Calculated properties

MoWO$_6$ (No. 99), under biaxial strain of +1.2% in the (110) plane
functional: WC
volume: 14.2 Å³/atom

Na$_3$YBr$_6$ (No. 225), at 4 GPa
functional: DFT-PBEsol
volume: 29.2 Å³/atom

Pb$_5$Se$_2$Te$_3$ (No. 12)
functional: MACE-MPA-0 (machine-learned potential)
volume: 33.4 Å³/atom

Ti2Si3C5 (R3m), +0.8% uniaxial strain along [1-100]
functional: DFT-PBEsol
volume: 11.4 Å³/atom

SnGeSi$_2$O$_8$ (No. 143), at 2 GPa
functional: rigid-ion Morse (force field)
volume: 18.6 Å³/atom

MnHgTe$_2$ (No. 160)
functional: PET-OMat-S (machine-learned potential)
remark: not the ground state
volume: 34.2 Å³/atom

PbCdSeTe (R3m), -0.8% uniaxial strain along [0001]
functional: AM05
volume: 27.8 Å³/atom

Na2PtO2 (Immm), +1% uniaxial strain along [001]
functional: PET-OMAD-S (machine-learned potential)
volume: 13.7 Å³/atom
experimental value: unstrained Na2PtO2 (Immm): volume = 13.71 Å³/atom (diffraction)

AlN (No. 194)
functional: MEAM (force field)
volume: 9.0 Å³/atom
experimental value: AlN (P63mc): volume = 10.43 Å³/atom (diffraction)

SnZn$_5$S$_6$ (No. 156)
functional: MACE-MPA-0+D3(BJ) (machine-learned potential)
volume: 21.1 Å³/atom

Ba2LaSbO6 (C2/m)
functional: DFT (r2SCAN)
volume: 16.2 Å³/atom

Ti$_2$IrCu (No. 123)
functional: PET-OMat-S (machine-learned potential)
volume: 14.7 Å³/atom

WMoN$_2$ (No. 156), under biaxial strain of -1% in the (10$\bar{1}$0) plane
functional: revPBE
volume: 11.9 Å³/atom

BiSb$_3$Se$_2$Te$_4$ (No. 8), under biaxial strain of -1.6% in the (001) plane
functional: MACE-MPA-0 (machine-learned potential)
volume: 32.9 Å³/atom

rocksalt VC (No. 225)
functional: DFT-PBE
volume: 9.0 Å³/atom
experimental value: volume = 9.14 Å³/atom (diffraction)

Ge2Si5C5 (P3m1), at 2 GPa
functional: rev-vdW-DF2
volume: 12.3 Å³/atom